Calculated properties

Within DFT (r2SCAN), K2ScTlCl6 in R3 is found to have a calculated largest energy gap near the Fermi level of 3.866 eV and a calculated electronic gap between occupied and empty levels of 3.866 eV.
In the lab, undoped CuWO4 (P-1) shows a band gap of 2.3 eV. Within hybrid DFT (HSE06), Ta incorporated on the W sublattice (Ta_W) in triclinic CuWO4 in P-1, #2 (1 in 4) (remark: not the ground state; doubtful) is found to have a calculated largest energy gap near the Fermi level of 1.282 eV.
Experimentally, BaZrN2 (P4/nmm) has a band gap of 1.97 eV (polycrystal, optical absorption edge). Within hybrid DFT (HSE06), BaZrN2 in I-42d, #122 is found to have a calculated largest energy gap near the Fermi level of 3.157 eV and a calculated electronic gap between occupied and empty levels of 3.157 eV.
When LiTaO3 (R3c) is measured, the band gap is 4.8 eV (powder, UV-vis diffuse reflectance). Within hybrid DFT (HSE06), ferroelectric LiTaO3 is found to have a calculated largest energy gap near the Fermi level of 5.429 eV and a calculated electronic gap between occupied and empty levels of 5.429 eV.
Within hybrid DFT (HSE06), a neutral Te vacancy defect (v_Te) (site 3 of 4) in Cd5ZnS2Te4 in P3m1, #156 (48-atom cell) is found to have a calculated largest energy gap near the Fermi level of 1.123 eV and a calculated electronic gap between occupied and empty levels of 1.123 eV.
When undoped PbSe (cubic, Fm-3m) is measured, the band gap is 0.28 eV (298 K). Zn incorporated on the Pb sublattice (Zn_Pb) in rock salt PbSe (1 in 16) was studied in SOGGA, where its calculated largest energy gap near the Fermi level equals 0.271 eV and its calculated electronic gap between occupied and empty levels equals 0.271 eV.
In the lab, undoped HgTe (F-43m) shows a band gap of 0.0 eV (300 K). Sb substituting for Hg in HgTe in F-43m (6.25% Sb) was studied in hybrid DFT (HSE06), where its calculated largest energy gap near the Fermi level equals 0.489 eV and its calculated electronic gap between occupied and empty levels equals 0.000 eV.
CdZn5S2Se4 in P3m1 was studied in SG4, where its calculated largest energy gap near the Fermi level equals 1.244 eV and its calculated electronic gap between occupied and empty levels equals 1.244 eV.
Ba2Se3 in Cmc21, #36 was studied in HSE12, where its calculated largest energy gap near the Fermi level equals 2.578 eV and its calculated electronic gap between occupied and empty levels equals 2.578 eV.
Within hybrid DFT (HSE06), P incorporated on the S sublattice (P_S) (3-fold site) in CoS2Cl2 in C2/m, #12 (1 in 12) is found to have a calculated largest energy gap near the Fermi level of 0.991 eV, a calculated electronic gap between occupied and empty levels of 0.991 eV, a M_tot per cell of 1 Bohr magnetons and a maximum spin magnetic moment on a single atom of 0.270 Bohr magnetons.
Within DD-r2SCANH, Te incorporated on the I sublattice (Te_I) in MgH4O2I2 in C2/m, #12 (1 in 6) (remark: doubtful) is found to have a calculated largest energy gap near the Fermi level of 2.971 eV.
BaSrBiSbO6 in R3, #146 was studied in mBJ, where its calculated largest energy gap near the Fermi level equals 2.848 eV and its calculated electronic gap between occupied and empty levels equals 2.848 eV.
Ca incorporated on the La sublattice (Ca_La) in La2ZrO5 in Cmcm, #63 (1 in 8) was studied in HISS (remark: doubtful), where its calculated largest energy gap near the Fermi level equals 3.151 eV.
Pb3CdSn2S6 in P-1, #2 was studied in DFT (r2SCAN), where its calculated largest energy gap near the Fermi level equals 0.508 eV and its calculated electronic gap between occupied and empty levels equals 0.508 eV.
Se substituting for Br (3-fold site) in Cs3Li2Br5 in Cm (1 in 15) was studied in LC-ωPBE (remark: doubtful), where its calculated largest energy gap near the Fermi level equals 7.272 eV.
Within hybrid DFT (HSE06), KGaCr2O8 in C2/m, #12 is found to have a calculated largest energy gap near the Fermi level of 3.737 eV and a calculated electronic gap between occupied and empty levels of 3.737 eV.
Within DD-RSH-CAM, Sr3SiO5 in P4/ncc is found to have a calculated largest energy gap near the Fermi level of 7.335 eV and a calculated electronic gap between occupied and empty levels of 7.335 eV.
A neutral Li vacancy in LiCoSO4F in P-1 (32-atom cell) was studied in DFT (r2SCAN), where its calculated largest energy gap near the Fermi level equals 1.035 eV and its calculated electronic gap between occupied and empty levels equals 0.000 eV.
Within CAM-B3LYP, a neutral native O interstitial (O_i) in Hf3GeO8 in P2/m, #10 (24-atom cell) is found to have a calculated largest energy gap near the Fermi level of 8.161 eV and a calculated electronic gap between occupied and empty levels of 8.161 eV.
As measured, undoped TiO2 (anatase, I41/amd) has a band gap of 3.21 eV. Within DFT (r2SCAN), P substituting for O in anatase TiO2 in I41/amd (1 in 20) is found to have a calculated largest energy gap near the Fermi level of 1.119 eV and a calculated electronic gap between occupied and empty levels of 1.119 eV.
Within optB88-vdW, Sb incorporated on the P sublattice (Sb_P) (site 1 of 5) in In5AlP5As in Cm, #8 (1 in 15) is found to have a calculated largest energy gap near the Fermi level of 0.647 eV and a calculated electronic gap between occupied and empty levels of 0.647 eV.
Within hybrid DFT (HSE06), Co substituting for Cu in Sr2CuO2At in R-3m (1 in 4) is found to have a calculated largest energy gap near the Fermi level of 3.085 eV, a calculated electronic gap between occupied and empty levels of 3.085 eV, a M_tot per cell of 2 Bohr magnetons and a maximum spin magnetic moment on a single atom of 1.985 Bohr magnetons.
Within SCAN+rVV10, Te incorporated on the Br sublattice (Te_Br) in CsTlBr2 in R-3m, #166 (1 in 14) is found to have a calculated largest energy gap near the Fermi level of 2.475 eV and a calculated electronic gap between occupied and empty levels of 0.000 eV.
Ge incorporated on the Ga sublattice (Ge_Ga) in GaAl2P3 in P31m, #157 (1 in 6) was studied in optB88-vdW, where its calculated largest energy gap near the Fermi level equals 1.202 eV and its calculated electronic gap between occupied and empty levels equals 0.000 eV.
Measurements on LaGaO3 (orthorhombic perovskite, Pnma) find a band gap of 4.4 eV. Within evGW0@r2SCAN, rhombohedral perovskite LaGaO3 is found to have a calculated largest energy gap near the Fermi level of 5.890 eV and a calculated electronic gap between occupied and empty levels of 5.890 eV.
Within hybrid DFT (HSE06), Ge incorporated on the P sublattice (Ge_P) in Cu3PS4 in I-42m, #121 (1 in 4) is found to have a calculated largest energy gap near the Fermi level of 1.918 eV and a calculated electronic gap between occupied and empty levels of 0.000 eV.
Experiment gives undoped MgTi2O5 (Cmcm) a band gap of 3.6 eV (298 K). C incorporated on the O sublattice (C_O) (next to 2 Mg and 2 Ti) in karrooite (MgTi2O5) (1 in 30) was studied in hybrid DFT (HSE06), where its calculated largest energy gap near the Fermi level equals 2.195 eV, its calculated electronic gap between occupied and empty levels equals 2.195 eV, its M_tot per cell equals 2 Bohr magnetons and its maximum spin magnetic moment on a single atom equals 1.119 Bohr magnetons.
In experiments on ZrSiO4 (amorphous), the band gap is 6.0 eV. Within B1WC, scheelite-type ZrSiO4 is found to have a calculated largest energy gap near the Fermi level of 5.831 eV and a calculated electronic gap between occupied and empty levels of 5.831 eV.
KMoPO5Cl in P4/nmm, #129 was studied in hybrid DFT (HSE06) (remark: doubtful), where its calculated largest energy gap near the Fermi level equals 2.549 eV.
Neutral O in an interstitial position (O_i) in Ga7PAs6 in R3m, #160 (42-atom cell) was studied in r2SCAN+D3(BJ)-ATM (remark: doubtful: the result may have an error that comes from the set-up or the analysis), where its calculated largest energy gap near the Fermi level equals 1.153 eV and its calculated electronic gap between occupied and empty levels equals 1.153 eV.
Cd incorporated on the Ga sublattice (Cd_Ga) in GaAl3Sb4 in P3m1, #156 (1 in 4) was studied in LAK, where its calculated largest energy gap near the Fermi level equals 0.843 eV and its calculated electronic gap between occupied and empty levels equals 0.000 eV.
CsBe2I5 in C2, #5 was studied in hybrid DFT (HSE06), where its calculated largest energy gap near the Fermi level equals 5.100 eV and its calculated electronic gap between occupied and empty levels equals 5.100 eV.